DFT results

Crystal	Space group	Case	Method	Calculated energy gap [eV]	lab value
CdZnSSe	Pmc21	-	PBE0@PBE	2.75	Cd0.5Zn0.5S0.5Se0.5 (wurtzite, P63mc): band gap = 2.45 eV (film, 300 K, optical transmission)
ZrMoSe2Te2	Pm	-	DFT-LDA	0.00	-
PdLi2O2	Immm	-	GGA-PBEsol	1.18	-
In2AlN3	Cmc21	+1.5% biaxial strain in the (100) plane	HSE06@PBE	1.53	-